Crystal & Space group & Case & Method & Remark & Ionization potential (IP) [eV] & observed \\
\hline
Ga2AlNP2 & P3m1 & (11-20) surface, 3.6 Å film & PBE+D3(BJ) & - & 5.79 & - \\
alpha-cristobalite silicon(IV) oxide & P4$_3$2$_1$2 & (001) surface plane, 5.3 Å thick layer & PBEsol & - & 7.93 & SiO2 (amorphous): ionisation energy 9.4 eV \\
Al$_4$N$_3$F$_3$ & C2 & (100) surface plane, 12.3 Å thick layer & HSE06@PBE & - & 5.69 & - \\
ordered W$_{0.5}$Mo$_{0.5}$O$_2$ & - & Ru substituting for Mo (Ru$_{\mathrm{Mo}}$) in a sheet, 1 of 6 replaced & HSE06@PBE & - & 6.96 & - \\
GeSSe & P2/m & sheet, 1 layer & PBE+D3 & - & 5.56 & - \\
sphalerite-type cadmium(II) telluride & - & (110) surface plane, 11.3 Å thick layer & HSE06@PBE & - & 5.60 & ionisation energy 5.78 eV ((110) face) \\
BiSb3Se3Te3 & - & neutral Se vacancy (next to 1 Bi and 5 Sb) in a sheet, 20-atom cell & PBEsol+D3(BJ) & doubtful & 4.37 & - \\
scheelite thorium orthogermanate & - & (001) surface plane, 5.7 Å thick layer & HSE06 & - & 7.70 & - \\
In$_2$GaSe$_3$ & - & sheet & PBEsol & doubtful & 5.86 & - \\
SnSi2 & Imma & (110) surface, 9.7 Å film, hydrogen-capped & LDA & - & 4.92 & - \\
indium(II) sulfide (InS) & P6$_3$/mmc & sheet, number of layers: 1 & PBEsol+D3(BJ) & - & 6.43 & - \\
CdSn$_3$O$_4$ & Amm2 & sheet, number of layers: 1 & LDA & doubtful & 5.19 & - \\
ordered Mg$_{0.25}$Zn$_{0.75}$O & Cm & (010) surface plane, 6.5 Å thick layer & PBEsol & - & 5.93 & - \\
LiAgTe & F$\bar{4}$3m & (110) surface plane, 11.5 Å thick layer & PBE & - & 4.29 & - \\
ordered Sn$_{0.5}$Ge$_{0.5}$Te & Cm & (010) surface plane, 6.5 Å thick layer & rev-vdW-DF2 & - & 4.53 & - \\
boron antimonide (BSb) & - & neutral vacancy on the B sublattice (V$_{\mathrm{B}}$) in a sheet, 32-atom host supercell & HSEsol & doubtful: the k-points may have missed a band edge, or a crossing of bands & 5.65 & - \\
α-GeSe & Pnma & sheet, 2 layers & rev-vdW-DF2 & - & 4.70 & GeSe (orthorhombic (GeS-type, Pnma)): ionisation energy 5.47 eV (photoemission) \\
WMoTe4 & C2/m & sheet, 2 layers & LDA & - & 5.01 & - \\
YTeF & P4/nmm & (100) surface plane, 10.1 Å thick layer & PBE & - & 4.38 & - \\
hexagonal cadmium monosulfide & - & (10$\bar{1}$0) surface plane, 14.6 Å thick layer & r2SCAN & - & 6.20 & CdS (P63mc): ionisation energy 7.26 eV (photoemission) \\
YLuCl$_6$ & - & sheet & RPBE & - & 8.04 & - \\
ordered AlP$_{0.4}$As$_{0.6}$ & Imm2 & (100) surface plane, 7.9 Å thick layer & PBE+D4 & - & 5.64 & - \\
MgO2 & R-3m & (11-20) surface, 6.3 Å film & HSE06@PBE & - & 6.16 & - \\
ordered GeS$_{0.5}$Se$_{0.5}$ & Pmc2$_1$ & sheet, 3L & LAK & doubtful & 4.70 & GeS0.5Se0.5 (alloy, Pnma): ionisation energy 5.6 eV (XPS) \\